{"formula": "hexagonal PtCoFe", "sg": "#194", "xc": "r²SCAN", "volume [Å³/atom]": 13.0}
{"formula": "Hf2Sn3S4Se6", "sg": "P3m1", "case": "-1.5% biaxial strain in the (0001) plane", "xc": "PET-OMat-S+D3(BJ) (machine-learned potential)", "volume [Å³/atom]": 23.5}
{"formula": "tetragonal Pb2Mn", "sg": "#140", "xc": "r²SCAN", "remark": "not the ground state; doubtful", "volume [Å³/atom]": 25.0}
{"formula": "rhombohedral Cd3MgS2Se2", "sg": "#160", "xc": "HSE06", "volume [Å³/atom]": 26.5}
{"formula": "tetragonal ZnHg2STe2", "sg": "#119", "xc": "optPBE-vdW", "volume [Å³/atom]": 31.5}
{"formula": "Mg2Cd2TeSe3", "sg": "Cm", "xc": "r²SCAN", "volume [Å³/atom]": 29.1}
{"formula": "cubic Mn2WNb", "sg": "#221", "xc": "r²SCAN", "volume [Å³/atom]": 13.7}
{"formula": "cooperite (platinous sulfide)", "case": "-0.75% equibiaxial strain in (001)", "xc": "LDA", "volume [Å³/atom]": 17.8, "experimental value": "unstrained PtS (P42/mmc): volume 18.36 Å³/atom (diffraction)"}
{"formula": "rhombohedral SnMg3Se2Te2", "sg": "#160", "xc": "PBEsol", "volume [Å³/atom]": 24.5}
{"formula": "trigonal SnHf4S9Se", "sg": "#156", "case": "4 GPa", "xc": "HSE06+D3", "volume [Å³/atom]": 20.7}
{"formula": "tetragonal SnCo4Sc5", "sg": "#123", "xc": "PBEsol", "volume [Å³/atom]": 16.0}
{"formula": "wurtzite beryllium monoxide", "case": "uniaxially strained by -3.6% along [1-100]", "xc": "PET-OMat-S (machine-learned potential)", "volume [Å³/atom]": 6.9, "experimental value": "unstrained BeO (P63mc): volume 6.90 Å³/atom (diffraction)"}
{"formula": "monoclinic Ni2Ti2SiGe", "sg": "#11", "case": "8 GPa", "xc": "r²SCAN", "volume [Å³/atom]": 12.8}
{"formula": "tetragonal Zr4HfC4O", "sg": "#139", "xc": "r²SCAN", "volume [Å³/atom]": 12.8}
{"formula": "cubic NbZnF6", "sg": "#225", "xc": "PET-MAD-S 1.6 (machine-learned potential)", "volume [Å³/atom]": 15.9}
{"formula": "monoclinic RhRbCs3O4", "sg": "#8", "xc": "HSE06", "volume [Å³/atom]": 24.4}